First-principles data

## wurtzite ZnO with Cd on 33.3% of the cation sites, stress-free, one quasi-random Zn32Cd16O48 cell
r2SCAN+rVV10 results
remark: not checked against measurements
unit-cell parameter a: 3.349 Å
c-axis lattice parameter: 5.346 Å

## anatase cell of 8 TiO2 units with 2 In and 2 Ta occupying Ti positions, most stable of the configurations tested, unstressed P-1 structure, axes as in ideal anatase with a ≤ b
r2SCAN+rVV10 results
remark: not checked against measurements
cell parameter a: 3.865 Å
b: 3.867 Å
c-axis lattice constant: 10.055 Å
formula unit volume V_fu: 37.56 Å³
largest absolute difference between a cell angle and 90°: 0.9 °

## TiO2 in the rutile structure, (110) film clamped to the lattice of WO2, space group Imma, the ideal rutile cell's axes a ≤ b
r2SCAN+rVV10 results
remark: not checked against measurements
cell parameter a: 4.763 Å
b: 4.763 Å
c-axis lattice constant: 2.772 Å
formula unit volume V_fu: 31.39 Å³
largest absolute difference between a cell angle and 90°: 3.0 °

## L12 YPd3 [Pm-3m]
RPBE results
a-axis lattice constant: 4.169 Å
experiment: a = 4.076 Å (ordered Cu3Au type)

## Cu2La [P6/mmm]
RPBE results
a-axis lattice constant: 4.396 Å
c-axis lattice parameter: 3.9063 Å
experiment: a = 4.346, c = 3.807 Å (diffraction)

## Nb2LaRb2O7 [Cmcm], unit cell chosen so that a > b > c
r2SCAN results
a-axis lattice constant: 22.425 Å
b: 5.706 Å
c-axis lattice parameter: 5.692 Å

## Al0.67Sc0.33N with dual cation substitution by Mg (2.08%) and Ti (2.08%) in the layered-hexagonal (h-BN-type) phase, layers held planar, zero stress, one Al30Sc16TiMgN48 special quasirandom structure (SQS)
LDA results
remark: not checked against measurements
unit-cell parameter a: 3.416 Å
c-axis lattice parameter: 4.233 Å

## zinc blende GaN with La on 33.3% of the cation sites, stress-free, one quasi-random Ga32La16N48 cell
PBEsol results
remark: not checked against measurements
unit-cell parameter a: 4.819 Å

## Zn and Mo co-doped wurtzite AlN (6.25% and 2.08% of cation sites, respectively), zero stress, one Al44Zn3MoN48 special quasirandom structure (SQS)
r2SCAN+rVV10 results
remark: not checked against measurements
unit-cell parameter a: 3.122 Å
c-axis lattice parameter: 4.992 Å

## wurtzite AlN with Mg on 25% of the cation sites and Ta on 12.5% of the cation sites, (0001) film at +1% biaxial strain, one quasi-random Al30Mg12Ta6N48 cell
LDA results
remark: not checked against measurements
unit-cell parameter a: 3.233 Å
c-axis lattice parameter: 4.944 Å

## rutile TiO2 with 1 Ti replaced by Ce in a supercell of 8 formula units, stress-free, space group Cm, the ideal rutile cell's axes a ≤ b
r2SCAN+rVV10 results
remark: not checked against measurements; its symmetry isn't settled
cell parameter a: 4.676 Å
b: 4.676 Å
c-axis lattice constant: 3.041 Å
formula unit volume V_fu: 33.23 Å³
largest absolute difference between a cell angle and 90°: 2.1 °

## ZrO2 in the polar orthorhombic Pca2_1 phase, (101) film, ε_xx = ε_yy = +2%
r2SCAN results
remark: not checked against measurements
unit-cell parameter a: 5.299 Å
lattice parameter b: 5.173 Å
c-axis lattice parameter: 5.103 Å

## h-BN-like ZnO with 33.3% Sr substitution on the cation sublattice, layers constrained to be planar, zero stress, one Zn32Sr16O48 special quasirandom structure (SQS)
r2SCAN results
remark: not checked against measurements
unit-cell parameter a: 3.636 Å
c-axis lattice parameter: 4.937 Å

## zb-Al0.67Sc0.33N:Si with Si on 18.8% of cation sites and compensating cation vacancies on 6.25%, zero stress, one Al20Sc16Si9N48 special quasirandom structure (SQS)
r2SCAN+rVV10 results
remark: not checked against measurements
unit-cell parameter a: 4.491 Å

## anatase-type TiO2 with Si occupying 2 of the Ti sites in 8 formula units, space group C2/m, single quasi-random configuration, relaxed stress-free cell, referred to ideal anatase axes with a ≤ b
LDA results
remark: not checked against measurements
cell parameter a: 3.670 Å
b: 3.671 Å
c-axis lattice constant: 9.263 Å
formula unit volume V_fu: 31.19 Å³
largest absolute difference between a cell angle and 90°: 0.1 °

## Ca and Hf co-doped wurtzite Al0.67Sc0.33N (8.33% and 8.33% of cation sites, respectively), zero stress, one Al24Sc16Hf4Ca4N48 special quasirandom structure (SQS)
HSE06 results
remark: not checked against measurements
unit-cell parameter a: 3.388 Å
c-axis lattice parameter: 4.972 Å